Task: estimate the r²SCAN+D3(BJ) result for In3GaS4 (space group Pm) (on the lattice of In3GaSe4).
Answer: mean distance to the nearest neighbour 2.489 Å and mean distance from the S site to its 3 nearest neighbours 2.523 Å

Q: What does LDA give for MgCl₂ (space group #72) (remark: doubtful)?
A: The hole mass (harmonic mean over directions) is 1.165 m_e.

Task: estimate the PBEsol result for SnWO₅ (space group #6) (+0.8% (001) biaxial strain) (remark: doubtful).
Answer: hole mass (harmonic mean over directions) 2.096 m_e

Q: What does revPBE give for double perovskite Cs₂NaYCl₆ (at 1.5 GPa) (remark: doubtful)?
A: The hole mass (harmonic mean over directions) is 1.720 m_e.

Q: What does r²SCAN+D3(BJ) give for HgBr (space group Fm-3m)?
A: The calculated band gap is 0.00 eV.

Task: estimate the r²SCAN+rVV10 result for Mg2Bi2Te5 (space group P-3m1).
Answer: volume 34.6 Å³/atom

Q: What does r2SCAN give for B31 NiSi?
A: The density of states within about 0.2 eV of the Fermi level is 0.244 states/eV per atom.

Q: What does LDA give for Li2NaPb (space group Fm-3m)?
A: The density of states within about 0.2 eV of the Fermi level is 0.400 states/eV per atom, the mean Fermi velocity is 6.698 10⁵ m/s, the shear modulus (Hill average) is 19.01 GPa, the Young's modulus (Hill average) is 46.60 GPa, the elastic constant C11 is 42.06 GPa and the elastic constant C12 is 21.38 GPa.

Task: estimate the r2SCAN result for LiCrS₂ (space group #12) (under uniaxial strain of -0.5% in the [001] direction).
Answer: magnetic moment 0.00 μB/atom

Q: What does PBEsol give for Ga₂PAs (space group #31)?
A: The volume is 21.3 Å³/atom.

Task: estimate the MACE-MPA-0 (machine-learned potential) result for Fe₃CoPdNi (space group #38) (under uniaxial strain of +0.75% in the [001] direction).
Answer: energy relative to the unstrained cell 0.163 meV/atom and uniaxial stress, positive in tension 0.566 GPa

Task: estimate the PET-OMat-S (machine-learned potential) result for Hf₈N₅ (space group #115) (under uniaxial strain of +3.6% in the [001] direction).
Answer: energy relative to the unstrained cell 13.40 meV/atom and uniaxial stress, positive in tension 8.219 GPa

Task: estimate the PW91 result for HfTi₄Se₁₀ (space group #164) (+1.2% (0001) biaxial strain).
Answer: density of states within about 0.4 eV of the Fermi level 0.292 states/eV per atom

Task: estimate the PBE+D3(BJ) result for In₃GaSe₃S (space group #156).
Answer: hole mass (harmonic mean over directions) 0.167 m_e, shear modulus (Hill average) 15.94 GPa, Young's modulus (Hill average) 40.47 GPa, elastic constant C11 71.87 GPa and elastic constant C12 22.73 GPa

Task: estimate the PET-OMat-S (machine-learned potential) result for Y₂Sc₂InN₅ (space group #160) (-1.5% (11-20) biaxial strain).
Answer: energy relative to the unstrained cell 6.914 meV/atom and mean in-plane stress, positive in tension -5.744 GPa

Q: What does PBE give for cubic double perovskite Sr₂AlSbO₆ (under uniaxial strain of +0.75% in the [110] direction)?
A: The calculated smallest direct gap is 1.792 eV.

Q: What does PBE give for In₂VCS (space group #187)?
A: The magnetic moment is 0.12 μB/atom.

Task: estimate the r2SCAN result for LaScTaNbO₈ (space group #3).
Answer: formation energy -3.44 eV/atom

Task: estimate the PBE result for L12 TiRh₃.
Answer: formation energy -0.63 eV/atom

Q: What does PET-MAD-S 1.6+D3(BJ) (machine-learned potential) give for Hg₂SeTe (space group #160) (in the Cd₂SeTe lattice)?
A: The lowest optical phonon at the zone centre (negative if imaginary) is 17.60 cm⁻¹.

Task: estimate the PBEsol result for BaBiSe₂Br (space group #107).
Answer: volume 34.6 Å³/atom

In the lab, Au (Fm-3m) shows a bulk modulus of 173.2 GPa (300 K).
Q: What does PBEsol give for fcc Au?
A: The bulk modulus is 175 GPa.

Task: estimate the BLYP result for CoPtGeSi (space group #6) (remark: doubtful: it includes the strain energy of another functional's geometry).
Answer: formation energy -0.29 eV/atom

Q: What does PBEsol give for a sheet of SnGeTe2 (remark: doubtful)?
A: The electron affinity is 3.29 eV.

Task: estimate the LDA result for BiNiO₃ (space group #161) (magnetic ordering: ferromagnetic).
Answer: formation energy -1.34 eV/atom

Q: What does PBE give for RbAgGeF₆ (space group #156) (in the RbKGeF₆ lattice)?
A: The mean distance to the nearest neighbour is 2.021 Å and the mean distance from the Ag site to its 12 nearest neighbours is 2.965 Å.

Task: estimate the LDA result for In5AlN6 (space group P-4m2).
Answer: calculated smallest direct gap 0.202 eV

Task: estimate the GFN1-xTB (tight binding) result for Al₃P₂As (space group #164).
Answer: lowest optical phonon at the zone centre (negative if imaginary) 107.8 cm⁻¹

Q: What does LDA give for an atomically thin sheet of AlN?
A: The ionization potential is 5.64 eV.

Q: What does r2SCAN give for Al2Rh (space group P4/mmm) (+6.75% shear strain between [100] and [001])?
A: The density of states within about 0.2 eV of the Fermi level is 0.379 states/eV per atom, the mean Fermi velocity is 7.453 10⁵ m/s, the energy relative to the unstrained cell is 14.20 meV/atom and the shear stress is 4.036 GPa.

As measured, PbSnO3 (Fd-3m) has a volume of 15.39 Å³/atom (diffraction).
Task: estimate the PET-MAD-S 1.6 (machine-learned potential) result for PbSnO₃ (space group #38).
Answer: volume 13.8 Å³/atom

Q: What does r2SCAN give for GeSiO4 (space group C2) (+3% uniaxial strain along [001])?
A: The energy relative to the unstrained cell is 0.632 meV/atom and the uniaxial stress, positive in tension is 0.382 GPa.